Calculated properties

Calculations on P incorporated on the N sublattice in hexagonal nickel nitride (16.7% P doping) with SOGGA yield a D(E) averaged from about 0.4 eV below to about 0.4 eV above E$_F$ of 0.686 states/eV per atom.
Calculations on a (010)-oriented Pt$_2$Mg$_5$Ba surface [Immm, #71] (film thickness 4.1 Å) with hybrid DFT (HSE06) yield a work function Φ of 3.1 eV.
Calculations on neutral antisite Sr on the Ca sublattice in Au$_2$CaSr$_2$ [P4/mbm, #127] (40-atom supercell, elemental reference states) with hybrid DFT (HSE06) (remark: doubtful: it includes the strain energy of another functional's geometry) yield an E$_{form}$ of 0.2 eV.
Calculations on the (010) surface of Pb5SSe3Te [Cm] (6.5 Å film) with HISS yield a calculated E$_g$ (direct) of 1.486 eV.
In the lab, GaAs (zincblende, F-43m) shows a band gap of 1.42 eV (300 K, spectroscopic ellipsometry). Calculations on SC16 GaAs [Pa-3] with B1WC yield a calculated widest DOS gap near the Fermi level E$_F$ of 0.301 eV and a calculated energy separation between the highest filled and lowest empty states of 0.301 eV.
Calculations on a (10$\bar{1}$0)-oriented SnFrAs surface [P6$_3$mc, #186] (film thickness 7.3 Å) with hybrid DFT (HSE06) yield a calculated band-gap energy of 0.7 eV.
Calculations on the (100) surface of GaAl4N5 [I-4] (10.4 Å film) with hybrid DFT (HSE06) yield a calculated E$_g$ (direct) of 1.972 eV.
Calculations on the (110) surface of Cs2RbScF6 [Fm-3m] (13.2 Å film) with HISS+SOC yield a calculated E$_g$ (direct) of 8.166 eV.
With hybrid DFT (HSE06), we obtain for Zr2Pt2Te3Se5 [Pm] a calculated band-gap energy of 0.0 eV.
Calculations on the (101) surface of Mg4NiCu [P4/mcc] (8.0 Å film) with hybrid DFT (HSE06) yield a work function Φ of 3.7 eV.
Calculations on TaPtS2Se2 [Cm] with rVV10 yield a formation energy from the elements of -0.6 eV per atom.
Calculations on CoFe$_2$Mn$_2$ [Fmmm, #69] with DFT (r2SCAN) (remark: doubtful: it relaxed to a cell whose proportions differ from the given one's by over 8%; without LO-TO splitting) yield a top zone-centre optical mode of 269 1/cm.
Calculations on a neutral P vacancy defect in Li$_5$PS [P4/mmm, #123] (56-atom supercell, elemental reference states) with hybrid DFT (HSE06) (remark: doubtful: it includes the strain energy of another functional's geometry) yield an E$_{form}$ of 4.8 eV.
With DFT (PBEsol), we obtain for vanadium incorporated on the Pt sublattice in fluorite-type platinum dialuminide [Fm$\bar{3}$m, #225] (substituted fraction x = 1/8) a D(E) averaged from about 0.4 eV below to about 0.4 eV above E$_F$ of 0.505 states/eV per atom, a spin polarization P close to the Fermi level of -3.33 %, a net magnetic moment of the simulation cell (spin only) of 1.31 μ_B and a maximum local spin moment of 0.953 μ_B.
With r2SCAN+SOC, we obtain for SnCu$_2$Hf$_2$SiAsP [I2$_1$2$_1$2$_1$, #24] (remark: doubtful: it includes the strain energy of another functional's geometry) a formation energy from the elements of -0.5 eV per atom.
Calculations on PbTiCaO$_5$ [P$\bar{1}$, #2] with DFT (r2SCAN) (remark: doubtful: the cell and its end members may not have kept one structure) yield a ΔE$_{mix}$ vs. P$\bar{1}$ CaTi$_2$O$_5$ and P$\bar{1}$ CaPb$_2$O$_5$ of 48.67 meV/atom.
Calculations on Ga incorporated on the Si sublattice in CuLa$_3$SiS$_7$ [P6$_3$, #173] (substituted fraction x = 1/4) with DFT (r2SCAN) yield a unit-cell parameter a of 10.33 Å, a c-axis lattice parameter of 5.888 Å, an average distance from the dopant site to its 4 nearest neighbors of 2.267 Å and a ΔV/V (per-atom volumes) of 0.144 %.
Calculations on Cu incorporated on the Pd sublattice in Ni$_2$PdCo [P$\bar{6}$m2, #187] (substituted fraction x = 1/9) with MACE-MPA-0 (machine-learned potential) yield an energy of substitution of -0.2 eV.
With DFT (PBEsol), we obtain for K$_2$Se$_5$ (potassium pentaselenide) [C2/m, #12] a formation energy from the elements of -0.6 eV per atom.
Calculations on MnInF$_3$ [Ama2, #40] with TASK (remark: not the ground state) yield a magnetic moment per atom of 1.0 Bohr magnetons per atom.
With hybrid DFT (HSE06), we obtain for a neutral Sc vacancy (site 1 of 2) in YSc3Al2N6 [C2/m] (36-atom cell, from the pure elements) (remark: doubtful: it includes the strain energy of another functional's geometry) an E$_{form}$ of 11.6 eV.
With GFN1-xTB (tight binding), we obtain for In incorporated on the Si sublattice in Ge$_5$Si [P2$_1$, #4] (substituted fraction x = 1/4) a calculated widest DOS gap near the Fermi level E$_F$ of 0.292 eV and a calculated energy separation between the highest filled and lowest empty states of 0.000 eV.
Calculations on FeCoNi2 [P-3m1] with DFT (PBEsol) yield a C$_{12}$ of 171.4 GPa, a C$_{13}$ of 122.9 GPa, a C$_{33}$ of 425.8 GPa, a C$_{44}$ of 80.29 GPa, a maximum local spin moment of 2.434 μ_B and a Poisson's ratio (Voigt–Reuss–Hill average) of 0.312.
With DFT (PBEsol), we obtain for W$_3$Ta$_4$ [Cm, #8] a lowest q = 0 optical phonon frequency ν$_{opt}$ (minus sign if imaginary) of 106.4 1/cm.